DFT results

1. trigonal Ti2Si3C5 (space group P3m1), on the lattice of Hf2Si3C5: PBEsol computed Eg (direct) 1.268 eV
2. rhombohedral nickelous oxide (NiO) (space group R-3m): SCAN largest local magnetic moment (spin contribution) 1.592 Bohr magnetons; vs experiment: ordered moment 1.8 μB (NaCl type, rhombohedrally distorted, for Ni)
3. tetragonal YTiGe (space group P4/nmm), +1.2% biaxial strain in the (001) plane: MACE-MPA-0 (machine-learned potential) atomic volume 21.2 Å³ per atom; vs experiment: unstrained YTiGe (P4/nmm): volume 20.85 Å³/atom (diffraction)
4. orthorhombic Si3Ge2Sn (space group Imm2), +2.4% biaxial strain in the (001) plane, other dimensions held: LDA (remark: doubtful: the gap is so narrow that the bands may be crossed or inverted) computed bandgap 0.05 eV
5. monoclinic TaNb2VO10 (space group Pm): PET-OMat-S (machine-learned potential) (remark: doubtful: it relaxed to a cell whose proportions differ from the given one's by over 8%; without LO-TO splitting) maximum zone-center phonon frequency (no LO-TO splitting) 977 1/cm
6. rhombohedral NaBiZr2O6 (space group R3), -2% biaxial strain in the (10-10) plane: r2SCAN min. optical phonon freq. at Γ (imag. as negative) 113.2 1/cm, mean electronic dielectric constant ε∞ 4.845, directionally averaged long-wavelength refractive index 2.201
7. CaMgAsI (space group Pmm2): PBE bulk elastic modulus 24 GPa
8. triclinic Mg4HfSnSi2N8 (space group P1): PBE atomic volume 12.4 Å³ per atom
9. monoclinic Mn5SbFe2O12 (space group Cm): PBE+U largest local magnetic moment (spin contribution) 4.290 Bohr magnetons
10. tetragonal Fe2PBr (space group P4mm), spins alternating (001) planes: PBE+D3(BJ) atomic volume 17.6 Å³ per atom
11. trigonal Pb2Si4CGe5 (space group P3m1), at 3 GPa: rVV10 density of electronic states g(E) within roughly 0.4 eV on either side of the Fermi level 0.368 states/eV per atom
12. half-Heusler MnPtSb: LDA E_f -0.07 eV atom⁻¹